DFT results

## Sn5Ge4Si [R3m]
SevenNet-l3i5 (machine-learned potential) results
remark: without LO-TO splitting
top optical phonon: 297 cm-1

## SnSi4C5 [P3m1]
PBEsol results
remark: without LO-TO splitting
top optical phonon: 915 cm-1

## TaSbO5 [Pm, #6]
PET-OMAD-S (machine-learned potential) results
remark: without LO-TO splitting
top optical phonon: 861 cm-1

## WMo3S8 [Pmm2]
GFN1-xTB (tight binding) results
remark: doubtful: it relaxed to a cell whose proportions differ from the given one's by over 8%; without LO-TO splitting
top optical phonon: 429 cm-1

## ordered Ge0.3Si0.7 [I-4m2, #119]
GFN1-xTB (tight binding) results
remark: without LO-TO splitting
top optical phonon: 438 cm-1
experimental value: Ge0.3Si0.7 (alloy, Fd-3m): highest zone-centre phonon = 499 cm⁻¹ (film, Raman)

## TaW2Ge3Si3 [Cm, #8]
PET-OMAD-S (machine-learned potential) results
remark: without LO-TO splitting
top optical phonon: 375 cm-1

## ordered PbS0.5Se0.5 [Amm2, #38]
LDA results
remark: without LO-TO splitting
top optical phonon: 204 cm-1

## β-BeO, (001) biaxial strain, ε = -2%
r2SCAN results
remark: without LO-TO splitting
top optical phonon: 1006 cm-1
experimental value: unstrained BeO (bromellite, P63mc): highest zone-centre phonon = 1097 cm⁻¹ (Raman)

## MgCd2SSe2 [P-3m1, #164]
PET-OMat-S (machine-learned potential) results
remark: without LO-TO splitting
top optical phonon: 270 cm-1

## Nb3AsP2 [Fdd2, #43]
PBEsol results
remark: without LO-TO splitting
top optical phonon: 400 cm-1

## B1 ZrN, (001) biaxial strain, ε = +1.5%
vdW-DF2 results
remark: without LO-TO splitting
top optical phonon: 441 cm-1

## antifluorite Rb2S
PBE results
remark: without LO-TO splitting
top optical phonon: 134 cm-1

## tetragonal LiH2N, (110) biaxial strain, ε = -4.5%
PBEsol results
remark: without LO-TO splitting
top optical phonon: 3409 cm-1
experimental value: unstrained LiH2N (tetragonal lithium amide, I-4): highest zone-centre phonon = 3324 cm⁻¹ (powder, Raman microscopy)

## ScB7N8 [Cm, #8]
PET-OMAD-S+D3(BJ) (machine-learned potential) results
remark: without LO-TO splitting
top optical phonon: 1490 cm-1

## MnFeBi [P-62m]
PET-OMat-S (machine-learned potential) results
remark: without LO-TO splitting
top optical phonon: 209 cm-1

## La2ZnPbSi2 [Imm2, #44]
MACE-MPA-0 (machine-learned potential) results
remark: doubtful: it relaxed to a cell whose proportions differ from the given one's by over 8%; without LO-TO splitting
top optical phonon: 298 cm-1